[HSE06] monoclinic Ag2Br6Cl (C2/c): calculated band gap = 0.0 eV
[r2SCAN+rVV10] CsCrP2Se5S2 (C2): calculated band gap = 1.8 eV
[HSE06] copper monobromide-IV: calculated band gap = 2.5 eV [measured: CuBr (F-43m): band gap = 3.07 eV (1.6 K)]
[HSE06] monoclinic KYCl4 (P2/c): calculated band gap = 6.2 eV
[r²SCAN] ZrNi2Pd (P4/mmm): calculated band gap = 0.0 eV
[r2SCAN+rVV10] orthorhombic (H3O)F (Pnma): calculated band gap = 7.6 eV
[HSE06] tetragonal lanthanum manganese oxide (P4/mbm): calculated band gap = 0.0 eV [measured: LaMnO3 (orthorhombic perovskite, Pnma): band gap = 1.3 eV]
[HSE06] hexagonal Sr6FeN5 (P63/mcm): calculated band gap = 1.2 eV
[HSE06] hexagonal bismuth tellurium bromide (P63mc): calculated band gap = 1.7 eV [measured: BiTeBr (CdI2 type, P3m1): band gap = 0.6 eV (approximate value)]
[HSE06] rhombohedral LiTl4I5 (R-3m): calculated band gap = 2.2 eV
[HSE06] Mg3(BO3)(OH)3 (P63/m): calculated band gap = 5.3 eV
[HSE06] monoclinic K2(BF4)F2 (Cm): calculated band gap = 4.7 eV
[HSE06] cubic Ra2AmNbO6 (Fm-3m): calculated band gap = 2.5 eV
[r²SCAN] La2MgAl7 (P-4m2): calculated band gap = 0.0 eV
[HSE06] Li2ZrSnSe4 (P2/m): calculated band gap = 0.0 eV
[HSE06] orthorhombic TiAu4 (Immm): calculated band gap = 0.0 eV
[r²SCAN] orthorhombic LaMg4Pd2 (Cmmm): calculated band gap = 0.0 eV
[HSE06] monoclinic Li2USeS2 (C2/m): calculated band gap = 2.2 eV
[HSE06] monoclinic SrBe2MnF8 (C2/m): calculated band gap = 5.9 eV
[HSE06] RbLaHgTe3 (Cmcm): calculated band gap = 1.8 eV
[HSE06] monoclinic Ba4AgSbI2 (P2/m): calculated band gap = 0.0 eV
[HSE06] sodalite-type Ca4Al6O12S (I-43m): calculated band gap = 5.0 eV
[HSE06] triclinic ZnVO3 (P-1): calculated band gap = 3.0 eV
[HSE06] rhombohedral BiFeIn2O6 (R3): calculated band gap = 2.9 eV